Computed values

Calculations on Mo1 O4 Zn2 (Imm2, No. 44) with r2SCAN+D4 yield a mass density of 6.33 g/cc and an energy relative to competing phases of 68 meV atom⁻¹.

With r2SCAN+U, we obtain for F13 Rb4 Ti3 (I-4, No. 82) an E_f of -3.45 eV per atom.

Calculations on Ce2 In1 (P63/mmc, No. 194) with r²SCAN yield an E_f of -0.41 eV per atom.

With r²SCAN, we obtain for IrF6 (R-3) a volume per atom of 14.4 Å³ per atom. Experimentally, IrF6 (Pnma) has a volume of 14.22 Å³/atom (diffraction).

With r²SCAN, we obtain for RbKGa2H4 (Amm2) a net magnetic moment μ of 0.00 μB per atom.

With r²SCAN, we obtain for Na4 Se4 Sn1 (P-421c, No. 114) an incompressibility of 22 GPa.

Calculations on Au2 Hg1 O4 (I41/a, No. 88) with r²SCAN yield a shear elastic modulus of 37 GPa and a modulus of elasticity in tension of 99 GPa.

Calculations on Cl2 O1 Rh1 (Immm, No. 71) with r2SCAN+rVV10 yield a volume per atom of 17.9 Å³ per atom.